First-principles data

| Compound | Symmetry | Case | Method | Result | experiment |
|---|---|---|---|---|---|
| Hg2Cd3S4Se | R3m | +2% biaxial strain in the (0001) plane | r²SCAN | lattice constant a 4.293 Å; unit cell dimension c 50.50 Å; density 5.845 g/cc; mean nearest-neighbor separation 2.581 Å; minimum first-shell distance around Hg 2.576 Å; longest center-to-vertex distance in the Hg coordination polyhedron 2.651 Å | - |
| BSiPN<sub>4</sub> | No. 146 | - | r²SCAN | lattice constant a 4.579 Å; unit cell dimension c 13.55 Å; density 2.549 g/cc; mean nearest-neighbor separation 1.494 Å; minimum first-shell distance around B 1.445 Å; longest center-to-vertex distance in the B coordination polyhedron 1.445 Å | - |
| YAgSSe | Cmm2 | - | r²SCAN | lattice constant a 9.186 Å; lattice constant b 9.683 Å; unit cell dimension c 4.173 Å; density 5.508 g/cc; mean nearest-neighbor separation 2.681 Å; minimum first-shell distance around Ag 2.636 Å | - |
| CoNi<sub>3</sub>Cu<sub>2</sub> | No. 10 | - | r²SCAN | lattice constant a 4.287 Å; lattice constant b 2.488 Å; unit cell dimension c 6.112 Å; density 9.227 g/cc; mean nearest-neighbor separation 2.455 Å; conventional-cell β 91.51 deg | - |
| TaCo<sub>2</sub>B<sub>2</sub> | No. 139 | -2.25% isotropic strain within the (110) plane | r²SCAN | lattice constant a 3.337 Å; unit cell dimension c 8.232 Å; density 11.61 g/cc; mean nearest-neighbor separation 2.027 Å; minimum first-shell distance around Ta 2.485 Å; longest center-to-vertex distance in the Ta coordination polyhedron 2.650 Å | - |
| In<sub>4</sub>SbPBi<sub>2</sub> | No. 82 | +1% isotropic strain within the (001) plane | r²SCAN | lattice constant a 6.563 Å; unit cell dimension c 12.76 Å; density 6.223 g/cc; mean nearest-neighbor separation 2.712 Å; minimum first-shell distance around Sb 2.839 Å; longest center-to-vertex distance in the Sb coordination polyhedron 2.839 Å | - |
| NbAu<sub>2</sub>Ag | No. 123 | - | r²SCAN | lattice constant a 2.905 Å; unit cell dimension c 8.246 Å; density 14.19 g/cc; mean nearest-neighbor separation 2.888 Å | - |
| ordered Cs<sub>1.5</sub>Rb<sub>0.5</sub>Se | No. 115 | external pressure of 0.5 GPa | r²SCAN | lattice constant a 5.842 Å; unit cell dimension c 8.259 Å; density 3.783 g/cc; mean nearest-neighbor separation 3.567 Å; average distance from the Se site to its 8 nearest neighbors 3.577 Å | - |
| ordered Sc<sub>0.5</sub>Al<sub>0.5</sub>N | No. 160 | - | r²SCAN | lattice constant a 3.259 Å; unit cell dimension c 16.25 Å; density 3.331 g/cc; mean nearest-neighbor separation 1.948 Å; minimum first-shell distance around Sc 2.043 Å; longest center-to-vertex distance in the Sc coordination polyhedron 2.143 Å | - |
| CuAlCOCl<sub>4</sub> | No. 2 | +1% axial strain in the [100] direction | r2SCAN+D3(BJ) | lattice constant a 6.757 Å; lattice constant b 6.901 Å; unit cell dimension c 8.484 Å; density 2.347 g/cc; mean nearest-neighbor separation 1.848 Å; minimum first-shell distance around Cu 1.802 Å | CuAlCOCl4 (P-1): a = 6.875, b = 7.009, c = 8.736 Å (single crystal, 298 K, single-crystal X-ray diffraction, on the paper's own axes) |
| Cs<sub>3</sub>Au<sub>2</sub>Br | No. 71 | - | HSE | lattice constant a 5.242 Å; lattice constant b 7.419 Å; unit cell dimension c 15.79 Å; density 4.720 g/cc; mean nearest-neighbor separation 3.692 Å | - |
| HfWSi<sub>2</sub>C<sub>4</sub> | No. 156 | - | r²SCAN | lattice constant a 3.207 Å; unit cell dimension c 11.02 Å; density 7.891 g/cc; mean nearest-neighbor separation 1.952 Å | - |
| MnOsAl | No. 129 | - | r²SCAN | lattice constant a 2.833 Å; unit cell dimension c 9.362 Å; density 12.03 g/cc; mean nearest-neighbor separation 2.496 Å; minimum first-shell distance around Al 2.491 Å; longest center-to-vertex distance in the Al coordination polyhedron 2.833 Å | - |
| Ca<sub>2</sub>SnSe<sub>3</sub> | No. 164 | - | r²SCAN | lattice constant a 4.225 Å; unit cell dimension c 10.44 Å; density 4.482 g/cc; mean nearest-neighbor separation 2.986 Å | - |
| LaSc<sub>5</sub>Al<sub>4</sub> | No. 123 | - | GGA-PBEsol | lattice constant a 3.338 Å; unit cell dimension c 18.58 Å; density 3.782 g/cc; mean nearest-neighbor separation 2.943 Å | - |
| two-layer pseudowollastonite (CaSiO<sub>3</sub>) | - | +1.2% axial strain in the [001] direction | r²SCAN | lattice constant a 11.78 Å; lattice constant b 6.810 Å; unit cell dimension c 10.64 Å; density 2.914 g/cc; mean nearest-neighbor separation 1.744 Å; minimum first-shell distance around Ca 2.271 Å | unstrained CaSiO3 (pseudowollastonite, C2/c): density = 2.9 g/cm³ |
| BaSrNb<sub>2</sub>O<sub>6</sub> | No. 225 | external pressure of 7.5 GPa | r²SCAN | lattice constant a 8.039 Å; density 6.479 g/cc; mean nearest-neighbor separation 2.176 Å | - |
| Al3PAsSb | P3m1 | - | r²SCAN | lattice constant a 4.080 Å; unit cell dimension c 10.04 Å; density 3.542 g/cc; mean nearest-neighbor separation 2.455 Å | - |
| Ti<sub>4</sub>V<sub>2</sub>CN | No. 164 | - | r²SCAN | lattice constant a 2.932 Å; unit cell dimension c 13.97 Å; density 5.099 g/cc; mean nearest-neighbor separation 2.268 Å | - |
| α-quartz GeO<sub>2</sub> | No. 152 | +1.5% isotropic strain within the (0001) plane | r²SCAN | lattice constant a 5.063 Å; unit cell dimension c 5.636 Å; density 4.166 g/cc; mean nearest-neighbor separation 1.743 Å; minimum first-shell distance around O 1.743 Å; longest center-to-vertex distance in the O coordination polyhedron 1.749 Å | unstrained GeO2 (hexagonal, α-quartz type, P3121): density = 4.228 g/cm³; unstrained GeO2 (quartz type, P3121): a = 4.972, c = 5.648 Å |
| SrAgO<sub>2</sub> | No. 123 | - | r²SCAN | lattice constant a 4.199 Å; unit cell dimension c 3.360 Å; density 6.377 g/cc; mean nearest-neighbor separation 2.247 Å | - |
| BaPtTe | No. 109 | - | r²SCAN | lattice constant a 4.670 Å; unit cell dimension c 16.06 Å; density 8.722 g/cc; mean nearest-neighbor separation 2.958 Å | - |
| Rb2TeO4 | I4/mmm | - | r²SCAN | lattice constant a 4.003 Å; unit cell dimension c 14.07 Å; density 5.339 g/cc; mean nearest-neighbor separation 2.183 Å | - |
| ZrSi2-type HfGe<sub>2</sub> | - | +2% axial strain in the [001] direction | r²SCAN | lattice constant a 3.765 Å; lattice constant b 14.94 Å; unit cell dimension c 3.828 Å; density 9.989 g/cc; mean nearest-neighbor separation 2.689 Å; minimum first-shell distance around Ge 2.608 Å | HfGe2 (Cmcm): a = 3.793 Å (polycrystal, powder X-ray diffraction, on the paper's own axes) |